Computed values

At the r2SCAN level, diyttrium carbide (R-3m) (+3% biaxial strain in the (0001) plane) shows a density of states within about 0.2 eV of the Fermi level of 0.794 states/eV per atom, a mean Fermi velocity of 1.955 10⁵ m/s, a Drude plasma energy (mean over directions) of 1.772 eV, a Drude plasma energy (in the basal plane) of 2.041 eV, a Drude plasma energy (along c) of 1.044 eV and a resistivity times mean free path, ρλ (mean over directions) of 28.23 10⁻¹⁶ Ω m².
Experiment gives Li2Te (Fm-3m) a volume of 22.93 Å³/atom (diffraction). According to PBE+D3(BJ), antifluorite Li2Te (Fm-3m) has a volume of 21.8 Å³/atom.
At the r2SCAN level, the zirconium tungsten titanium silicide ZrWTi2Si4 (I-4m2) shows an energy of formation of -0.24 eV/atom.
At the PBEsol level, half-Heusler YNiSb (at 3 GPa) shows a computed smallest direct gap of 1.295 eV.